DFT results

* Pb3O4 (Pbam), vanadium atom occupying a lead lattice site (site 1 of 2), substitution level 1/12: HSE06 (remark: doubtful: the run may have ended in a false, metastable or unconverged electronic or spin state) calculated max. energy gap near EF 0.496 eV, calculated energy gap between occupied and unoccupied states 0.000 eV, M_tot per cell 0.000 Bohr magnetons, largest atomic spin magnetic moment 0.000 Bohr magnetons [observed: undoped Pb3O4 (red lead, P42/mbc): band gap = 2.14 eV]
* BaAl2S2Se2 (Cccm), phosphorus atom occupying a sulfur lattice site, substitution level 1/8: r2SCAN+D4 calculated max. energy gap near EF 2.265 eV, calculated energy gap between occupied and unoccupied states 0.706 eV
* wolframite-type GaTaO4, carbon atom occupying an oxygen lattice site (next to 2 Ga and 1 Ta), substitution level 1/16: HSE06 calculated max. energy gap near EF 3.237 eV, calculated energy gap between occupied and unoccupied states 3.237 eV [observed: undoped GaTaO4 (P2/c): band gap = 4.61 eV (powder, diffuse reflectance)]
* PbCl2-type EuCl2, neutral chlorine-site vacancy (12-fold site), 24 atoms per supercell: DD-r2SCANH calculated max. energy gap near EF 2.276 eV, calculated energy gap between occupied and unoccupied states 2.276 eV, M_tot per cell 57 Bohr magnetons, largest atomic spin magnetic moment 7.000 Bohr magnetons